crystal & symmetry & case & theory & remark & result & lab value \\
\hline
D022 TiAl3 & I4/mmm & - & r2SCAN & - & atomic volume 15.6 Å^3/atom & - \\
Hf3Nb3N4O6 & Amm2, No. 38 & - & MS-B86bl & doubtful: the average over energy may be far from the value at the Fermi level itself, and can even change the other way & DOS near EF (about ±0.4 eV) 0.267 states/eV per atom & - \\
LiAgCrO4 & I-4, No. 82 & ε_[001] = +2.4%, uniaxial & evGW@r²SCAN & - & calculated VBM–CBM gap 5.60 eV & - \\
Cu3AgGa2Al2Te8 & C2, No. 5 & (001) biaxial strain, ε = +1.6% & SevenNet-l3i5 (machine-learned potential) & - & E_strained − E_unstrained 3.684 meV atom⁻¹; mean in-plane stress (negative in compression) 1.257 GPa & - \\
Hf5Ag3 & P4/mmm & - & N12 & - & atomic volume 19.8 Å^3/atom & - \\
AlMoN2 & Pmma, No. 51 & in the VMoN2 lattice & r2SCAN & - & DOS near EF (about ±0.2 eV) 0.364 states/eV per atom & - \\
PdNi & Cmcm, No. 63 & magnetic moments reversed on every other (001) plane & mBEEF & - & magnetic moment per atom 0.00 μ_B/atom & - \\
MgLuNi4 & F-43m, No. 216 & - & PET-OMat-S (machine-learned potential) & - & Hill-averaged shear modulus GH 64.82 GPa; E_Hill 167.2 GPa; stiffness matrix element C11 199.7 GPa; stiffness matrix element C12 98.71 GPa; stiffness matrix element C44 76.60 GPa; VRH Poisson's ratio 0.289 & - \\
PdO2F2 & P-1, No. 2 & +2.4% equibiaxial strain in (100), other strain components zero & r2SCAN & - & calculated VBM–CBM gap 1.13 eV & - \\
krypton (Kr) & R-3m, No. 166 & - & r²SCAN+D3(BJ) & - & Hill-averaged shear modulus GH 1.90 GPa; E_Hill 4.75 GPa; total energy with respect to the face-centered cubic phase 0.00 meV atom⁻¹; VRH Poisson's ratio 0.249 & - \\
Sn2Pb3Se3Te2 & R-3m, No. 166 & - & r2SCAN & - & formation enthalpy -0.49 eV/atom & - \\
C7H8As2O2 & Cc, No. 9 & - & rVV10 & - & formation enthalpy -0.13 eV/atom & - \\
La2Ag2AlInGa4 & Pmm2, No. 25 & - & PBEsol & - & atomic volume 20.9 Å^3/atom & - \\
zinc diphosphide (ZnP2) & R3m, No. 160 & (11-20) biaxial strain, ε = -0.5% & LDA & - & atomic volume 14.9 Å^3/atom & unstrained ZnP2 (P41212): volume = 19.99 Å³/atom (diffraction) \\
Y3Ru2In & P4/mmm & - & PET-OMat-S (machine-learned potential) & - & bulk modulus B0 83 GPa & - \\
lithium aluminum oxide (LiAlO2) & Aem2, No. 39 & - & MS1 & doubtful: it includes the strain energy of another functional's geometry & formation enthalpy -2.77 eV/atom & LiAlO2 (P41212): formation enthalpy = -1188 kJ/mol (298.15 K, isoperibol solution calorimetry) \\
Zn4STe3 & R3m, No. 160 & - & LDA & - & formation enthalpy -0.34 eV/atom & - \\
Ba2FeCu3Ga10 & Cm, No. 8 & at p = 2.5 GPa & PET-OMAD-S (machine-learned potential) & - & atomic volume 17.5 Å^3/atom & - \\
BiAlO3 & R3c, No. 161 & in the BiFeO3 lattice & PBEsol & - & average nearest-neighbor distance 1.986 Å; Al-site bond length averaged over the 6 nearest neighbours 1.986 Å & - \\
UPt2Al3 & P6/mmm, No. 191 & - & HSE06 & not the ground state & calculated VBM–CBM gap 0.00 eV & - \\
Cs2Ag2HfSe4 & C222 & - & DD-PBE0 & - & calculated VBM–CBM gap 3.05 eV & - \\
C6H22Br4N2Sn & P-1 & at 1 GPa & PET-MAD-S 1.6+D3(BJ) (machine-learned potential) & - & atomic volume 10.6 Å^3/atom & - \\
HfCr4Al3 & P4/mmm, No. 123 & - & MACE-MPA-0 (machine-learned potential) & - & bulk modulus B0 104 GPa & - \\
ScBiSb2S3Te3 & Pm, No. 6 & - & HSE06+D3(BJ) & - & calculated lowest direct band-gap energy E_dir 1.164 eV; median optical transition energy 3.000 eV & - \\